Computed values

| formula | space group | system | functional | remark | result | lab value |
|---|---|---|---|---|---|---|
| La2ON | P4/mmm, tetragonal | - | RPA on RPBE's orbitals, for r²SCAN's lowest face | - | surface energy by the RPA 1.02 J/m² | - |
| zinc oxide | I-43m, cubic | - | HSE06 | - | calculated band gap 2.98 eV | ZnO (hexagonal): band gap 3.2 eV (300 K, direct) |
| cubic Cs2TlAgCl6 | - | - | r²SCAN+rVV10 | - | volume 29.0 Å³/atom | - |
| RhCuAl2 | Cmme, orthorhombic | - | r2SCAN | - | shear modulus 102 GPa; Young's modulus 256 GPa | - |
| NiMo17S36 | Amm2, orthorhombic | - | HSE06+D3 | the magnetic order is undecided | largest atomic moment 1.41 μB; magnetisation 0.05 T | - |
| ordered Hf0.5Ti0.5O2 | C2/c, monoclinic | interstitial H atom | derived from HSE06, and from the study of a defect (r²SCAN, against HSE06's band edges, with one trapped carrier's self-interaction removed), and from the study of a defect (r²SCAN, against HSE06's band edges) | - | formation energy of H⁺ at hydrogen's donor level 2.03 eV | - |
| Li12Mo5PoO24 | P1, triclinic | - | HSE06 | - | volume 13.7 Å³/atom | - |
| Al2Si7C7N2(11-20) surface | P3m1, trigonal | against: TiO2 | r²SCAN+rVV10 | - | semilocal ionisation energy 5.13 eV; semilocal electron affinity 4.55 eV | - |
| BP | P42/mnm | - | r²SCAN+rVV10 | - | volume 12.3 Å³/atom | BP (F-43m): volume 11.68 Å³/atom (diffraction) |
| Cu2CdGe3S8(112) surface | P-4, tetragonal | - | r2SCAN | may be polar | surface energy 0.50 J/m2 | - |
| CaHf8Zr12Nb6N27 | Fm-3m, cubic | - | PBEsol | - | bulk modulus 281 GPa | - |
| Li2ScInO4 | I-4m2 | - | r2SCAN | - | magnetic moment 0.00 μB/atom | - |
| HgCd2(10-10) surface | P-3m1, trigonal | - | r²SCAN+rVV10 | - | surface energy 0.66 J/m2 | - |
| CdI | P-3m1, trigonal | - | HSE06 | - | calculated band gap 2.55 eV | - |
| sodium digermanate | P21/c, monoclinic | - | HSEsol | - | volume 14.0 Å³/atom | - |
| AuGaO2 | I-4m2, tetragonal | - | r2SCAN | - | magnetic moment 0.00 μB/atom | - |
| zinc aluminum telluride | P-421m, tetragonal | - | HSE06 | - | calculated band gap 2.34 eV | - |
| Pt4Ga3Ge4 | P63mc, hexagonal | - | LDA | - | volume 17.0 Å³/atom | - |
| Cr3Nb9S16(010) surface | P21, monoclinic | - | r2SCAN | on the CrNb side of (010), with the saddle 0.22 eV below the gas | barrier to splitting gaseous CH4 in r2SCAN 0.00 eV | - |
| Sr2AlO3I | P4/nmm, tetragonal | - | G0W0@r²SCAN | - | calculated band gap by G0W0 5.19 eV | - |
| CdF2·2H2O | I-4m2 | scheme: MBD-FI, parts: layers | HSE06+MBD-FI (on r²SCAN+rVV10's structures) | - | exfoliation energy in HSE06+MBD-FI 94.2 meV/Å² | - |
| Al2VO4 | Pmma, orthorhombic | - | r²SCAN+U | - | largest atomic moment 2.12 μB; magnetisation 0.00 T; lead of parallel spins over the best other order -299 meV per magnetic atom | - |
| (NH4)6Tl3Mg8OsF27 | R-3, rhombohedral | - | HSE06 | - | magnetic moment 0.00 μB/atom | - |
| YMg2SbN4 | P2/c, monoclinic | - | HSE06 | - | calculated least direct gap 3.27 eV; calculated band gap with spin-orbit coupling 3.28 eV | - |
| Cs5RbPtTe2 | Amm2, orthorhombic | - | DD-r²SCANH with spin-orbit coupling | - | calculated band gap 2.82 eV | - |
| PdSbO4 | P21212 | - | r2SCAN | - | calculated least direct gap 0.52 eV | - |
| beryllium phosphorus nitride | R-3, rhombohedral | - | r²SCAN+rVV10 | - | bulk modulus 241 GPa | - |
| CsTi3SnBi4 | P6/mmm, hexagonal | - | r²SCAN+rVV10 | the magnetic order is undecided | largest atomic moment 0.49 μB; magnetisation 0.08 T; size of the spin polarisation at Fermi level 46 %; lead of parallel spins over the best other order 0.3 meV per magnetic atom | - |
| K4MgBr6 | R-3c, rhombohedral | - | r²SCAN+rVV10 | - | volume 31.6 Å³/atom | - |
| copper(I) perrhenate | Fd-3m, cubic | - | r²SCAN+U+rVV10 | - | bulk modulus 83 GPa | CuReO4 (I41cd): bulk modulus 26 GPa (295 K, synchrotron X-ray diffraction in a diamond anvil cell with helium) |
| CaBi2O6 | P42/mnm, tetragonal | - | r2SCAN | - | bulk modulus 126 GPa | - |
| PdZr8P4Se8 | R3m, rhombohedral | - | r2SCAN | - | density 5.65 g/cm³; energy above competing phases 49 meV/atom; cohesive energy 5.44 eV/atom; states at Fermi level 0.33 per eV per atom | - |